Simulation summary

1. monoclinic GaInO4Zn (space group P2/m), vacancy-zinc pair (VIn–ZnGa), an ordered alloy: r²SCAN (remark: Zn_Ga–v_In can rearrange into a lower defect) metastable transition level above valence band (-2/-3) 0.76 eV
2. NaCl-type MnTe (100), outermost layer MnTe, subsurface MnTe, from the bulk band edges: HSE06 ionization energy 4.55 eV; vs measured: MnTe (P63mc): ionisation energy = 5 eV (film, UPS work function plus XPS valence-band maximum)
3. triclinic C18H10Cl8CuF4N2S2 (01-1) (space group P-1), outermost layer H, subsurface Cl, from the bulk band edges: r2SCAN+rVV10 electron affinity 4.39 eV
4. tetragonal Ba4O10Zr3 (102) (space group I4/mmm), outermost layer ZrO2, subsurface BaO, BaO, ZrO2 and BaO: r²SCAN outer atoms move out from slab middle (Zr) -0.15 Å
5. monoclinic CrSe6Ta2 (20-1) (space group C2/m), outermost layer 3 Se, subsurface CrTa2: r2SCAN+rVV10 work function 4.99 eV
6. triclinic CaCuO8P2Sr (001) (space group P-1), outermost layer Sr, subsurface 2 O, from the bulk band edges: HSE06 electron affinity 2.39 eV
7. h-BN, vacancy-boron pair (VN–BN): PBE0 (remark: B_N–v_N(-1) has rearranged away from the named sites; B_N–v_N(-2) has rearranged away from the named sites) transition level above valence band (-1/-2) 5.51 eV
8. rhombohedral CdGaSSb (space group R3m), neutral antimony-site vacancy (VSb), Sb-rich: r2SCAN+rVV10 formation energy 3.16 eV
9. orthorhombic CsFe2Se3 (110) (space group Cmcm), outermost layer Se, subsurface Cs: r2SCAN+rVV10 surface energy 0.23 J/m2
10. orthorhombic BeCdSe2 (space group Pna21), cadmium-site nickel (NiCd): r2SCAN with HSE06 band edges (remark: further charges may be stable) emission width at 300 K (hole capture at charge -1) 0.26 eV
11. rhombohedral Mg4Se5Zn (space group R3m), hydrogen at an interstitial site (H_i): DD-RSH-CAM transition level above valence band (+1/-1) 2.36 eV, transition level below conduction band (+1/-1) 1.65 eV
12. orthorhombic Ba2In6PdRh (011) (space group Immm), outermost layer half a layer of Pd, subsurface Ba: r²SCAN outer atoms move out from slab middle (Pd) -0.76 Å
13. triclinic CoO6Sr2W (1-10) (space group P-1), outermost layer half a layer of Co, subsurface SrO2: r2SCAN+U outer atoms move out from slab middle (Co) -0.56 Å
14. tetragonal GaN4PZn2 (space group I-4), nitrogen-site carbon (CN): r2SCAN with HSE06 band edges emission width at 300 K (electron capture at charge 0) 0.51 eV
15. orthorhombic S4SrTiTl2 (space group Pmn21): r2SCAN+rVV10 formation energy -1.29 eV/atom
16. AgBF4 (space group Pnma), (100) surface, ending in F over 2 F (out of 3 F), B, F (out of 3 F), Ag and F: r²SCAN outer atoms move out from slab middle (F) -0.47 Å
17. anatase O2Ti (space group I41/amd), niobium-aluminum pair (NbTi–AlTi): HSE06 (remark: the host may rearrange around Al_Ti–Nb_Ti(+2); the host may rearrange around Al_Ti(+1)) binding energy (positive if they attract) (Fermi level at the host's own trapped hole's level) 0.02 eV
18. Mn0.25Mg0.75Se (space group F-43m), random alloy: r2SCAN+rVV10 volume 25.7 Å³/atom
19. GdNb0.875Ta0.125O4 (space group C2/c), random alloy: r²SCAN volume 12.7 Å³/atom
20. cubic Al16Ru7Zr6 (110) (space group Fm-3m), outermost layer half a layer of Al, subsurface 2 Zr: r²SCAN work function 4.26 eV
21. titanite-type AlCaO5Ta, aluminum-on-calcium antisite defect (AlCa): r2SCAN with HSE06 band edges emission width at 300 K (hole capture at charge 0) 0.75 eV
22. 24R-CSi (space group R3m), silicon-site nickel (NiSi), site 3a at 0 0 0.71, in the growth that favours it most: r2SCAN with HSE06 band edges formation energy with Fermi level in mid gap 4.26 eV
23. monoclinic HfO2 (space group P21/c), tin-sulfur pair (SnHf–SO): PBE0 (remark: a level of S_O–Sn_Hf may be missing) binding energy (positive if they attract) (S_O(+4) + Sn_Hf(0) → S_O–Sn_Hf(+4)) 0.49 eV, binding energy (positive if they attract) (S_O(+2) + Sn_Hf(0) → S_O–Sn_Hf(+2)) 0.28 eV, binding energy (positive if they attract) (S_O(0) + Sn_Hf(0) → S_O–Sn_Hf(0)) 0.74 eV, binding energy (positive if they attract) (S_O(0) + Sn_Hf(-2) → S_O–Sn_Hf(-2)) 0.64 eV
24. monoclinic C2N2S2Sr (space group C2/c), neutral sulfur-site vacancy (VS), S-rich: r²SCAN formation energy 1.48 eV